Calculated properties

Calculations on L12 Ir3Ti (Pm-3m) with HSE06 (remark: without LO-TO splitting) yield a top zone-centre optical mode of 205 1/cm. With PBEsol+U, we obtain for ordered Mg0.25Zn0.75Se (Pm) a volume of 23.0 Å³ per atom. With MEAM (force field), we obtain for CsCl-type CuPd ((111)-plane biaxial strain: -1%) a volume of 12.6 Å³ per atom. In the lab, unstrained CuPd (Pm-3m) shows a volume of 13.34 Å³/atom (diffraction). With r2SCAN, we obtain for CCuRh2Y (P4/mmm) a volume of 14.2 Å³ per atom. With MACE-MPA-0 (machine-learned potential), we obtain for Zn3GaAlS6 (R3m) a Voigt–Reuss–Hill shear modulus of 27.93 GPa, an E_VRH of 73.79 GPa, a stiffness matrix element C11 of 114.2 GPa, a stiffness matrix element C12 of 55.81 GPa, a stiffness matrix element C13 of 41.39 GPa and a stiffness matrix element C33 of 113.6 GPa. With rMS-RPBEl, we obtain for AgFrS (Cmcm) a formation enthalpy of -0.67 eV atom⁻¹. With r2SCAN, we obtain for RhAsSe (P213) (+0.75% biaxial strain in the (111) plane) a unit-cell parameter a of 5.988 Å, a density of 7.946 g cm⁻³, a nearest-neighbor distance averaged over all atoms of 2.447 Å, a shortest center-to-vertex distance in the Se coordination polyhedron of 2.431 Å, a longest Se bond length in the first coordination shell of 2.536 Å and an εzz (z normal to the (111) plane) of -0.561 %. In the lab, unstrained RhAsSe (pyrite-type derivative) shows a density of 8.16 g/cm³ (298 K, X-ray density). Calculations on ordered Mg0.2Cd0.8Se (I-4) with PBEsol (remark: without LO-TO splitting) yield a top zone-centre optical mode of 272 1/cm. Calculations on MgO3Pt (Cmcm) with PBEsol yield a formation enthalpy of -1.45 eV atom⁻¹. Calculations on As2Mg (I4122) ([110], [001] shear strain component = +3.6%) with DSH yield a calculated band gap Eg of 1.53 eV. Calculations on Al3Pt4Sn5 (P-43m) with r2SCAN-L (remark: doubtful) yield a density of states within about 0.4 eV of the Fermi energy of 0.260 states/eV per atom and a mixing enthalpy with respect to Fm-3m PtSn2 and Fm-3m PtAl2 of 15.15 meV/atom. With TM, we obtain for CuAl3 (Pm-3n) a density of states within about 0.2 eV of the Fermi energy of 0.402 states/eV per atom. With r2SCAN+rVV10, we obtain for BiSc3SeTe5 (Cm) ((100)-plane biaxial strain: -1%) a longest Se bond length in the first coordination shell of 3.322 Å and an εzz (z normal to the (100) plane) of 0.716 %. With PBEsol, we obtain for SSbSc2 (R-3m) a formation enthalpy of -1.46 eV atom⁻¹. With r2SCAN, we obtain for Cd3Hg3Se2Te3S (Cm) an ω_max(Γ) of the simulation cell of 231.6 1/cm and a mixing enthalpy with respect to Cm Cd3Hg3Se2Te4 and Cm Cd3Hg3Se2S4 of 10.74 meV/atom. Calculations on AlLaLuO6Y (R3) with r2SCAN yield an average high-frequency dielectric constant of 4.200, a long-wavelength index of refraction (isotropic average) of 2.049 and a birefringence (ne − no) of -0.103. With r2SCAN, we obtain for CuRh (R-3m) (lattice fixed to that of PtCu) a spin polarization near the Fermi level of -38.10 % and a highest spin moment of any atom of 0.516 Bohr magnetons. With PBEsol, we obtain for Al6Cd2W3Zn (Fmmm) (remark: doubtful: it relaxed to a cell whose proportions differ from the given one's by over 8%) an aggregate compressional wave velocity VP of 5.586 km s⁻¹, a transverse acoustic velocity vT in polycrystalline form of 3.240 km s⁻¹ and a Debye temperature derived from elastic moduli of 428.8 K. Calculations on Al2TaZn (I-4m2) with HSE06 yield a density of states within about 0.2 eV of the Fermi energy of 0.262 states/eV per atom, a Fermi-surface average of vF of 6.962 10⁵ m/s, a Voigt–Reuss–Hill shear modulus of 91.65 GPa, an E_VRH of 223.8 GPa, a stiffness matrix element C11 of 215.0 GPa and a stiffness matrix element C12 of 137.0 GPa. With HSE06, we obtain for Li2Se3SnSrTe (Cm) a calculated band gap Eg of 2.15 eV. Calculations on silicon carbide (SiC) (Pnnm) (at 6 GPa) with PBEsol yield a volume of 10.5 Å³ per atom. In the lab, SiC (R3m) at ambient pressure shows a volume of 10.36 Å³/atom (diffraction). Calculations on N5Ta3Ti2 (P-6m2) with r2SCAN (remark: doubtful) yield a formation enthalpy of -1.45 eV atom⁻¹. Calculations on PbSeSnTe (P63mc) with r2SCAN+rVV10 yield a calculated min. direct gap of 1.001 eV. Calculations on C4Hf2MoSi (P3m1) (uniaxially strained by +1.5% along [1-100]) with r2SCAN yield a unit-cell parameter a of 3.376 Å, a c-axis length of 11.24 Å, a density of 7.998 g cm⁻³, a nearest-neighbor distance averaged over all atoms of 2.003 Å, a shortest center-to-vertex distance in the C coordination polyhedron of 1.889 Å and a longest C bond length in the first coordination shell of 2.208 Å.